compound; space group; case; theory; remark; result; measured
Cd4Bi2O; I4/mmm; -; HSEsol; -; lowest optical phonon at the zone centre (negative if imaginary) -33.45 cm⁻¹; -
YAgSe2; P-421m; -; DFT-PBEsol; -; "elastic constant C13 43.91 GPa; elastic constant C33 76.48 GPa; elastic constant C44 30.22 GPa; Poisson's ratio (Hill average) 0.288; longitudinal speed of sound in a polycrystal 3.908 km/s; transverse speed of sound in a polycrystal 2.131 km/s"; -
TaWMo2P4; Fmm2; -; vdW-DF2; -; volume 16 Å³ per atom; -
Cd3ZnSeTe3; R3m; -; PET-OMAD-S (machine-learned potential); without LO-TO splitting; highest zone-center phonon 213 cm⁻¹; -
V3TiC2Ge2; P3m1; -; DFT-r2SCAN; -; "resistivity from phonons at 300 K (in the basal plane) 31.00 μΩ cm; resistivity from phonons at 300 K (along c) 58.77 μΩ cm; electron-phonon coupling constant λ 0.436; electrons' mean free path at 300 K 4.288 nm"; -
Ga2Y3N5; R3m; -; DFT-r2SCAN; -; "density 5.095 g/cm³; mean distance to the nearest neighbour 2.076 Å; lattice constant a 3.520 Å; lattice constant c 43.38 Å; mean distance from the Y site to its 4 nearest neighbours 2.224 Å"; -
MgTiZr2C; P4/mmm; constrained to the MgScZr2C lattice; DFT-r2SCAN; -; phonon-limited resistivity at 300 K 41 μΩ cm; -
CuSnBi; F-43m; external pressure of 3 GPa; CHGNet 0.3.0 (machine-learned potential); without LO-TO splitting; highest zone-center phonon 112 cm⁻¹; -
Ru3CN2; Amm2; on the lattice of Ta3CN2; DFT-PBEsol; -; lowest optical phonon at the zone centre (negative if imaginary) -182.8 cm⁻¹; -
ScAl3O6; P-6m2; on the lattice of ScGa3O6; rSCAN; -; computed smallest direct gap 3.445 eV; -
CsIrSe2; P63/mmc; constrained to the CsIrS2 lattice; SOGGA11; doubtful; "mean electronic relative permittivity 10.77; long-wavelength refractive index (mean over directions) 3.282"; -
Ga3GeSe2; Immm; -; DFT-r2SCAN; -; elastic Debye temperature 319.6 K; -
Mg4AuAg2; R-3m; -; LDA (VWN); -; density of states within about 0.2 eV of the Fermi level 0.285 states/eV per atom; -
LaScN2; R3m; -; PET-MAD-S 1.6 (machine-learned potential); -; volume 15 Å³ per atom; -
rock-salt gallium(III) nitride; -; -1% equibiaxial strain in (111); DSH; -; computed smallest direct gap 4.501 eV; unstrained GaN (wurtzite, P63mc): band gap = 3.51 eV (2 K)
Hf2ZrN2; R3m; -; DFT-PBEsol; -; "lowest optical phonon at the zone centre (negative if imaginary) 68.98 cm⁻¹; resistivity from phonons at 300 K (in the basal plane) 108.3 μΩ cm; resistivity from phonons at 300 K (along c) 83.59 μΩ cm; electron-phonon coupling constant λ 0.902; electrons' mean free path at 300 K 2.194 nm"; -